Sn2STe [P4/mmm], at 1 GPa by DFT (PBE) => volume 29 A^3/atom
AlIn2GaN2As2 [P2], ε_[010] = -0.8%, uniaxial by MACE-MPA-0 (machine-learned potential) => volume 19 A^3/atom
Y2InGaSe6 [P-6m2], pressurized to 4 GPa by DFT (PBEsol) => volume 25 A^3/atom
Ca5OSe4 [I4/mmm] by SevenNet-l3i5 (machine-learned potential) => volume 24 A^3/atom
rocksalt zinc selenide by DFT (LDA) => volume 18 A^3/atom [observed: ZnSe (F-43m): volume 22.76 Å³/atom (diffraction)]
ZrTi3O8 [P-4m2] by DFT (r2SCAN) => volume 12 A^3/atom
In3Ga [Cmmm], pressurized to 2 GPa by DFT (PBEsol) => volume 23 A^3/atom
FeCoPtNi [Pmmm] by PET-OMat-S (machine-learned potential) => volume 12 A^3/atom
InAl3Sb2As2 [Amm2] by MACE-MPA-0 (machine-learned potential) => volume 28 A^3/atom
CrNi3 [R-3m], -3.6% biaxial strain parallel to (0001) by MEAM (force field) => volume 11 A^3/atom
GaAl2Sb3 [P3m1] by PET-MAD-S 1.6 (machine-learned potential) => volume 29 A^3/atom
2H-VSe2 [P63/mmc] by DFT (LDA) => volume 18 A^3/atom
Hf4S5Se3 [Cm] by SevenNet-0 (machine-learned potential) => volume 24 A^3/atom
hexagonal cadmium telluride by DFT (PBE) => volume 36 A^3/atom [observed: CdTe (F-43m): volume 34.01 Å³/atom (diffraction)]
W2Mo2S5Se3 [P3m1], +3.6% biaxial strain parallel to (0001) by GFN1-xTB (tight binding) (remark: doubtful: it relaxed to a cell whose proportions differ from the given one's by over 8%) => volume 19 A^3/atom
RbInS2 [I-42d], pressurized to 1.5 GPa by DFT (PBEsol) => volume 28 A^3/atom [observed: RbInS2 (C2/c) at ambient pressure: volume 29.33 Å³/atom (diffraction)]
Fe3CoNi8 [P2/m], ε_[001] = +2.25%, uniaxial by EAM (force field) => volume 11 A^3/atom
MnFe2Ni9 [P-3m1], ε_[1-100] = -0.75%, uniaxial by SevenNet-0 (machine-learned potential) => volume 11 A^3/atom
HfSSe [P3m1] by vdW-DF-cx => volume 23 A^3/atom
Sn3GeO4 [Cm], pressurized to 3 GPa by optB88-vdW => volume 17 A^3/atom
Ni2Cu3 [C2/m] by DFT (r2SCAN) => volume 11 A^3/atom
RbLiS2 [P3m1] by DFT (PBE) => volume 28 A^3/atom
aluminum [Fm-3m] by TPSS => volume 16 A^3/atom [observed: volume 16.60 Å³/atom (diffraction)]
TiYAl2O6 [P4/mmm] by DFT (PBE) => volume 10 A^3/atom
Y6InBN8 [C2/m] by PET-MAD-S 1.6 (machine-learned potential) => volume 15 A^3/atom
MgScTe2I [I-4m2] by LAK => volume 37 A^3/atom
H12CuSnN2O6 [P-1], -1.5% biaxial strain parallel to (100) by PET-OMat-S+D3(BJ) (machine-learned potential) => volume 7 A^3/atom [observed: unstrained H12CuSnN2O6 (P-1): volume 7.88 Å³/atom (diffraction)]
beta-quartz silica by DFT (PBE) => volume 14 A^3/atom [observed: volume 13.23 Å³/atom (diffraction)]
MnFeGe [P63/mmc] by PET-OMat-S (machine-learned potential) => volume 12 A^3/atom
Lu2Ge2O5 [P-3m1] by rVV10 => volume 15 A^3/atom
In3P2As [C222] by PBEsol+D3 => volume 26 A^3/atom
CaScBiTe2Se2 [P2/m] by optB88-vdW => volume 30 A^3/atom